DFT results

* bcc Fe (space group Im-3m): r2SCAN elastic constant C12 150.7 GPa, elastic constant C44 98.28 GPa, largest spin moment on one atom 2.736 μB, Poisson's ratio (Hill average) 0.331, longitudinal speed of sound in a polycrystal 5.801 km/s, transverse speed of sound in a polycrystal 2.915 km/s; vs lab value: C12 = 135 GPa (α, single crystal, 298 K), C44 = 116.6 GPa (α), ordered moment = 2.2 μB (for Fe, neutron scattering), Poisson's ratio = 0.291 (treated as isotropic solid), longitudinal speed of sound = 5.952 km/s, transverse speed of sound = 3220 m/s